barium calcium tungsten oxide (#87); PET-OMAD-S (machine-learned potential) (remark: without LO-TO splitting); top zone-centre optical mode: 805 cm^-1; vs experiment: highest zone-centre phonon 834 cm⁻¹ (powder, Raman)
Ca$_3$AsBrCl$_2$ (#123); PET-OMAD-S (machine-learned potential) (remark: without LO-TO splitting); top zone-centre optical mode: 246 cm^-1
CaMg$_2$P$_2$ (#164); MACE-MPA-0 (machine-learned potential) (remark: without LO-TO splitting); top zone-centre optical mode: 311 cm^-1
VMo (#74), using the NbMo cell parameters; r2SCAN (remark: without LO-TO splitting); top zone-centre optical mode: 205 cm^-1
ordered MgSe$_{0.8}$Te$_{0.2}$ (#160); PET-OMat-S (machine-learned potential) (remark: without LO-TO splitting); top zone-centre optical mode: 318 cm^-1
Ga$_2$Al$_2$As$_3$Sb (#38); r2SCAN (remark: without LO-TO splitting); top zone-centre optical mode: 360 cm^-1
Ga3BN2P2 (P-4m2), on the lattice of Al3BN2P2; PBEsol (remark: without LO-TO splitting); top zone-centre optical mode: 735 cm^-1
ordered Ge$_{0.5}$Si$_{2.5}$C (#160); r2SCAN (remark: without LO-TO splitting); top zone-centre optical mode: 769 cm^-1
Na$_2$TiTeO$_6$ (#148); HSE06 (remark: without LO-TO splitting); top zone-centre optical mode: 891 cm^-1
B$_3$N$_2$P (#21), pressure: 3 GPa; r2SCAN (remark: without LO-TO splitting); top zone-centre optical mode: 1130 cm^-1
YAsSe$_4$ (#2), pressure: 0.5 GPa; r²SCAN+D3(BJ) (remark: without LO-TO splitting); top zone-centre optical mode: 320 cm^-1
YIn$_2$ScO$_6$ (#1); PBEsol (remark: without LO-TO splitting); top zone-centre optical mode: 643 cm^-1
MgZrRu$_4$ (#216); PBEsol (remark: without LO-TO splitting); top zone-centre optical mode: 322 cm^-1
boron nitride (#216), under uniaxial strain of -1% in the [111] direction; r2SCAN (remark: without LO-TO splitting); top zone-centre optical mode: 1072 cm^-1; vs experiment: unstrained BN (F-43m): highest zone-centre phonon 1054 cm⁻¹
Zn3Ga3Si2TaO14 (P321); PBEsol (remark: without LO-TO splitting); top zone-centre optical mode: 994 cm^-1
Ca$_2$SiSe$_5$ (#8); SevenNet-l3i5 (machine-learned potential) (remark: without LO-TO splitting); top zone-centre optical mode: 459 cm^-1
TlSe-type In$_{0.5}$Ga$_{0.5}$Te (#140); LDA (remark: without LO-TO splitting); top zone-centre optical mode: 223 cm^-1
Heusler TaRu$_2$Al (#225); HSE06 (remark: without LO-TO splitting); top zone-centre optical mode: 310 cm^-1
LiMgInO3 (Imm2); PBEsol (remark: without LO-TO splitting); top zone-centre optical mode: 572 cm^-1
ordered Sn$_{0.25}$Si$_{0.25}$Ge$_{0.5}$ (#6), ε = +2% along [010], all other strain components zero; r2SCAN (remark: without LO-TO splitting); top zone-centre optical mode: 377 cm^-1
NiPt$_5$Fe$_2$ (#139), ε$_{biax}$ = -1.2% in the (001) plane; r2SCAN (remark: without LO-TO splitting); top zone-centre optical mode: 233 cm^-1
C40 niobium disilicide (#180); HISS (remark: without LO-TO splitting); top zone-centre optical mode: 419 cm^-1
BaLaBS$_4$ (#12); SevenNet-0 (machine-learned potential) (remark: without LO-TO splitting); top zone-centre optical mode: 739 cm^-1
SrNiF$_6$ (#166), pressure: 16 GPa; r2SCAN (remark: without LO-TO splitting); top zone-centre optical mode: 707 cm^-1
Mn2HgSeTe2 (Cm); r2SCAN (remark: not the ground state; without LO-TO splitting); top zone-centre optical mode: 208 cm^-1
TiMo$_3$S$_6$Te$_2$ (#156), using the ZrMo$_3$S$_6$Te$_2$ cell parameters; rVV10 (remark: without LO-TO splitting); top zone-centre optical mode: 404 cm^-1
Sc$_4$AsSb$_2$Bi (#10); HSE06 (remark: without LO-TO splitting); top zone-centre optical mode: 271 cm^-1
SrCu$_3$Ga (#107); PBEsol (remark: without LO-TO splitting); top zone-centre optical mode: 212 cm^-1
TaVCu$_6$Zn$_4$ (#139), pressure: 10 GPa; MACE-MPA-0 (machine-learned potential) (remark: without LO-TO splitting); top zone-centre optical mode: 245 cm^-1
Li3H3I2ClBr3 (Cm), +1% biaxial strain in the (001) plane; PBEsol (remark: without LO-TO splitting); top zone-centre optical mode: 2381 cm^-1
Zr$_3$SeS$_5$ (#146); PET-OMat-S+D3(BJ) (machine-learned potential) (remark: without LO-TO splitting); top zone-centre optical mode: 328 cm^-1
MgHfPd$_2$ (#225); r2SCAN (remark: without LO-TO splitting); top zone-centre optical mode: 265 cm^-1